DFT (PBEsol) gives Zr6NiIn2 (P-62m) an elastic constant C33 of 159.8 GPa, an elastic constant C44 of 44.09 GPa, a Poisson's ratio (Hill average) of 0.319, a longitudinal speed of sound in a polycrystal of 4.787 km/s, a transverse speed of sound in a polycrystal of 2.470 km/s and an elastic Debye temperature of 299.1 K.

DFT (r2SCAN) predicts that PtAl4 (I4/mmm) has an elastic constant C33 of 250.4 GPa, an elastic constant C44 of 55.32 GPa, a Poisson's ratio (Hill average) of 0.260, a longitudinal speed of sound in a polycrystal of 5.708 km/s, a transverse speed of sound in a polycrystal of 3.250 km/s and an elastic Debye temperature of 432.5 K.

hybrid DFT (HSE06) gives HfCuGa (P-6m2) an elastic constant C33 of 213.1 GPa, an elastic constant C44 of 104.2 GPa, a highest zone-centre vibration of the computed cell of 244.3 cm⁻¹, a Poisson's ratio (Hill average) of 0.226, a longitudinal speed of sound in a polycrystal of 4.857 km/s and a transverse speed of sound in a polycrystal of 2.890 km/s.

HISS+SOC gives CaPbSeO6 (P312) an elastic constant C33 of 118.5 GPa, an elastic constant C44 of 41.74 GPa, a Poisson's ratio (Hill average) of 0.296, a longitudinal speed of sound in a polycrystal of 5.475 km/s, a transverse speed of sound in a polycrystal of 2.946 km/s and an elastic Debye temperature of 417.8 K.

DFT (PBEsol) predicts that TiZr5C3 (R3) has an elastic constant C33 of 212.3 GPa, an elastic constant C44 of 19.88 GPa and a Poisson's ratio (Hill average) of 0.306.

hybrid DFT (HSE06) predicts that Zr5Pt3 (P-4m2) has an elastic constant C33 of 323.0 GPa, an elastic constant C44 of 52.04 GPa, a Poisson's ratio (Hill average) of 0.329, a longitudinal speed of sound in a polycrystal of 4.595 km/s, a transverse speed of sound in a polycrystal of 2.319 km/s and an elastic Debye temperature of 290.4 K. In experiments on Zr5Pt3 (P63/mcm), the Debye temperature is 190 K (from the heat capacity, on a polycrystal).

DFT (PBEsol) predicts that LaAg5F8 (I-4m2) has an elastic constant C33 of 143.0 GPa, an elastic constant C44 of 6.96 GPa, a Poisson's ratio (Hill average) of 0.436, a longitudinal speed of sound in a polycrystal of 3.619 km/s, a transverse speed of sound in a polycrystal of 1.223 km/s and an elastic Debye temperature of 167.9 K.

DFT (PBEsol) gives Sr2LaCu (P4mm) an elastic constant C33 of 33.98 GPa, an elastic constant C44 of 12.26 GPa, a Drude plasma energy (mean over directions) of 2.559 eV, a Drude plasma energy (in the basal plane) of 2.589 eV, a Drude plasma energy (along c) of 2.497 eV and a resistivity times mean free path, ρλ (mean over directions) of 19.78 10⁻¹⁶ Ω m².

hybrid DFT (HSE06) gives Ti2NiAl3 (R-3m) an elastic constant C33 of 294.7 GPa, an elastic constant C44 of 97.97 GPa, a Poisson's ratio (Hill average) of 0.203, a longitudinal speed of sound in a polycrystal of 7.886 km/s, a transverse speed of sound in a polycrystal of 4.815 km/s and an elastic Debye temperature of 646.8 K.

DFT (LDA) gives Cu2CrS4 (P-42m) an elastic constant C33 of 42.28 GPa, an elastic constant C44 of 6.06 GPa and a Poisson's ratio (Hill average) of 0.299.

hybrid DFT (HSE06) gives Pb4SiGe3 (P3m1) an elastic constant C33 of 98.13 GPa, an elastic constant C44 of 22.02 GPa, a Poisson's ratio (Hill average) of 0.248, a longitudinal speed of sound in a polycrystal of 3.342 km/s, a transverse speed of sound in a polycrystal of 1.933 km/s and an elastic Debye temperature of 203.1 K.

HSE06+D3(BJ) gives K2ThI6 (P-31m) an elastic constant C33 of 18.46 GPa, an elastic constant C44 of 4.12 GPa and a Poisson's ratio (Hill average) of 0.337.

DFT (PBEsol) predicts that Cs2GeClBr5 (I4mm) has an elastic constant C33 of 17.27 GPa, an elastic constant C44 of 7.68 GPa, a Poisson's ratio (Hill average) of 0.264, a longitudinal speed of sound in a polycrystal of 2.103 km/s, a transverse speed of sound in a polycrystal of 1.190 km/s and an elastic Debye temperature of 122.8 K.

DFT (PBEsol) predicts that W3MoC2Si2 (P3m1) has an elastic constant C33 of 379.3 GPa, an elastic constant C44 of 136.0 GPa, a Poisson's ratio (Hill average) of 0.335, a longitudinal speed of sound in a polycrystal of 5.676 km/s, a transverse speed of sound in a polycrystal of 2.830 km/s and an elastic Debye temperature of 405.6 K.

DFT (PBEsol) gives MgZr6Sn (P-6m2) an elastic constant C33 of 183.1 GPa, an elastic constant C44 of 40.85 GPa, a Poisson's ratio (Hill average) of 0.303, a longitudinal speed of sound in a polycrystal of 4.885 km/s, a transverse speed of sound in a polycrystal of 2.599 km/s and an elastic Debye temperature of 310.5 K.

DFT (PBEsol) predicts that Li2InAlSe4 (I-4) has an elastic constant C33 of 49.85 GPa, an elastic constant C44 of 22.88 GPa, a highest zone-centre vibration of the computed cell of 361.1 cm⁻¹, a Poisson's ratio (Hill average) of 0.317, a longitudinal speed of sound in a polycrystal of 3.734 km/s and a transverse speed of sound in a polycrystal of 1.933 km/s.

DFT (r2SCAN) gives LaIrSn3 (I4mm) an elastic constant C33 of 139.6 GPa, an elastic constant C44 of 17.54 GPa, a Poisson's ratio (Hill average) of 0.349, a longitudinal speed of sound in a polycrystal of 3.730 km/s, a transverse speed of sound in a polycrystal of 1.796 km/s and an elastic Debye temperature of 204.8 K.

DFT (PBEsol) gives CoPt8 (I4/mmm) an elastic constant C33 of 369.9 GPa, an elastic constant C44 of 119.7 GPa, a Poisson's ratio (Hill average) of 0.346, a longitudinal speed of sound in a polycrystal of 4.462 km/s, a transverse speed of sound in a polycrystal of 2.162 km/s and an elastic Debye temperature of 295.8 K.

DFT (PBEsol) predicts that MgCuNi2C (P4/mmm) has an elastic constant C33 of 317.3 GPa, an elastic constant C44 of 48.62 GPa, a Poisson's ratio (Hill average) of 0.318, a longitudinal speed of sound in a polycrystal of 6.505 km/s, a transverse speed of sound in a polycrystal of 3.362 km/s and an elastic Debye temperature of 502.9 K.

DFT (PBEsol) gives Ta2TiSi3C6 (P3m1) an elastic constant C33 of 361.3 GPa, an elastic constant C44 of 46.45 GPa, a Poisson's ratio (Hill average) of 0.321, a longitudinal speed of sound in a polycrystal of 6.939 km/s, a transverse speed of sound in a polycrystal of 3.563 km/s and an elastic Debye temperature of 519.8 K.

DFT (PBEsol) predicts that Ca2RuZn6 (P-3m1) has an elastic constant C33 of 107.2 GPa, an elastic constant C44 of 34.43 GPa, a Poisson's ratio (Hill average) of 0.323, a longitudinal speed of sound in a polycrystal of 4.290 km/s, a transverse speed of sound in a polycrystal of 2.193 km/s and an elastic Debye temperature of 281.6 K.

DFT (PBEsol) predicts that BaLa2Ag3 (P4/mmm) has an elastic constant C33 of 65.31 GPa, an elastic constant C44 of 19.64 GPa, a Drude plasma energy (mean over directions) of 4.328 eV, a Drude plasma energy (in the basal plane) of 4.662 eV, a Drude plasma energy (along c) of 3.567 eV and a resistivity times mean free path, ρλ (mean over directions) of 12.80 10⁻¹⁶ Ω m².

DFT (PBEsol) predicts that zircon-type hafnium silicate has an elastic constant C33 of 491.9 GPa, an elastic constant C44 of 112.2 GPa, a Poisson's ratio (Hill average) of 0.296, a longitudinal speed of sound in a polycrystal of 7.394 km/s, a transverse speed of sound in a polycrystal of 3.982 km/s and an elastic Debye temperature of 600.7 K.

DFT (PBEsol) gives WSi5C6 (P3m1) an elastic constant C33 of 519.7 GPa, an elastic constant C44 of 116.1 GPa, a Poisson's ratio (Hill average) of 0.225, a longitudinal speed of sound in a polycrystal of 9.196 km/s, a transverse speed of sound in a polycrystal of 5.481 km/s and an elastic Debye temperature of 818.9 K.